Calculated properties

Compound & Symmetry & System & experiment & Functional & Atomic volume [Å³ per atom] \\
\hline
ordered W$_{0.875}$Mo$_{0.125}$ & P$\bar{4}$m2 & ε_[110] = +1%, uniaxial & - & GFN1-xTB (tight binding) & 17.8 \\
Ge$_5$Si & P$\bar{3}$m1 & biaxially strained by -1% in the (0001) plane & - & r²SCAN & 21.9 \\
hexagonal lanthanum sesquioxide & P$\bar{3}$m1 & biaxially strained by +0.5% in the (0001) plane & unstrained La2O3 (Ia-3): volume = 18.62 Å³/atom (diffraction) & GGA-PBE & 16.7 \\
PdPt$_2$Te$_3$ & Cmc2$_1$ & biaxially strained by +1% in the (001) plane & - & PET-OMat-S (machine-learned potential) & 22.5 \\
ordered Si$_{0.5}$Ge$_{0.25}$Sn$_{0.25}$ & P3m1 & biaxially strained by +2% in the (0001) plane & - & GGA-PBE & 25.8 \\
ordered BiTe$_{0.5}$Se$_{0.5}$ & P3m1 & - & - & GFN1-xTB (tight binding) & 28.8 \\
TiTaC2 & R3m & - & - & PET-OMAD-S (machine-learned potential) & 13.4 \\
CoNi$_4$Cu$_5$ & P$\bar{6}$m2 & biaxially strained by +1.5% in the (0001) plane & - & PET-OMat-S (machine-learned potential) & 11.5 \\